Computed values

PET-OMat-S (machine-learned potential) predicts that Chevrel-phase Mo3Te4 has a mean atomic volume of 26 Å³ per atom. When Mo3Te4 (R-3) is measured, the volume is 24.94 Å³/atom (293 K, diffraction).
PBEsol predicts that rhombohedral Mn3Pt2Fe3 [R-3m] (pressure: 4.5 GPa) (remark: not the ground state) has a dilatation ΔV/V of -2.201 %.
SevenNet-l3i5 (machine-learned potential) predicts that cubic WCo12 [Im-3] has a mean atomic volume of 11 Å³ per atom.
AM05 gives tetragonal TiNb2CoCu6 [P4mm] a mean atomic volume of 13 Å³ per atom.
r2SCAN gives PdIn [Pm-3m] (+2.4% biaxial strain in the (110) plane) a mean atomic volume of 18 Å³ per atom.
HLE17 gives triclinic C7H7FO4 [P-1] a calculated energy gap of 3.0 eV.
HSE06 predicts that rhombohedral Be2Zn3S4Te [R3m] has an onset of the high-absorption region (α ≥ 10/μm) of 4.555 eV, an optical reflectance for 589 nm light of 17.63 %, a n at 589 nm of 2.447, an imaginary part of the refractive index at 589 nm of 0.000, a n at 193 nm of 3.349 and an imaginary part of the refractive index at 193 nm of 1.744.
PBEsol predicts that rhombohedral Ca2Ni6SnC [R-3m] ((0001) in-plane biaxial strain of -2.4%) (remark: doubtful: the average over energy may be far from the value at the Fermi level itself, and can even change the other way) has an average DOS within approximately ±0.2 eV of the Fermi level of 0.485 states/eV per atom.
HSE06+D3(BJ) gives AlBrF [P-1] a calculated lowest direct bandgap of 4.371 eV.
r2SCAN gives hexagonal Ti2Mn3Au [P63/mmc] a bulk modulus B of 209 GPa.
HSE06 predicts that monoclinic Li5PO5 [C2/m] has a calculated lowest direct bandgap of 5.706 eV.
r2SCAN predicts that Mg3Y3Au2Cu [P-62m] (+1.2% biaxial strain in the (11-20) plane) has an average DOS within approximately ±0.2 eV of the Fermi level of 0.721 states/eV per atom, a strain-induced change in total energy of 1.977 meV/atom and a mean in-plane stress (negative in compression) of 1.193 GPa.
r2SCAN+D3(BJ) gives C28H12F4N4O2S2 [P-1] (at 1 GPa) (remark: doubtful: the cell isn't fully relaxed) an effective mass of electrons of 1.59 m0.
HSE12s gives tetragonal SiGeS4 [I-4] ((100) biaxial strain, ε∥ = -3%, ε⊥ = 0) a calculated energy gap of 3.7 eV.
PBEsol predicts that orthorhombic TaNbV2Cr2 [Imm2] has an average DOS within approximately ±0.2 eV of the Fermi level of 0.486 states/eV per atom.
PBEsol+D3(BJ) gives tetragonal C4H12I2CuN20 [P4nc] a maximum site-projected spin moment of 0.584 Bohr magnetons.
SevenNet-l3i5 (machine-learned potential) gives monoclinic Cu2ZnGa2S5 [Cm] ((010) in-plane biaxial strain of +1.2%) a strain-induced change in total energy of 2.180 meV/atom and a mean in-plane stress (negative in compression) of 1.491 GPa.
r2SCAN+D3(BJ) gives monoclinic C20H12N4S4 [C2/c] a mean atomic volume of 11 Å³ per atom. In the lab, it shows a volume of 11.37 Å³/atom (293 K, diffraction).
r2SCAN gives rhombohedral KBiZr2O6 [R3] a calculated energy gap of 3.9 eV.
SevenNet-l3i5 (machine-learned potential) gives tetragonal CaFe2B2 [I4/mmm] a bulk modulus B of 78 GPa.
r2SCAN predicts that hexagonal Y3PdIn5 [P-62m] has an E_form of -0.7 eV per atom.
BEEF-vdW gives InB3NP3 [Pm] (on the lattice of GaB3NP3) a calculated energy gap of 0.0 eV.
r2SCAN predicts that tetragonal SrPt2SiGe [I4mm] has a mean atomic volume of 19 Å³ per atom.
PBEsol gives orthorhombic Ti4CoCu3 [Pmm2] (constrained to the Sc4CoCu3 lattice) an average DOS within approximately ±0.2 eV of the Fermi level of 1.355 states/eV per atom.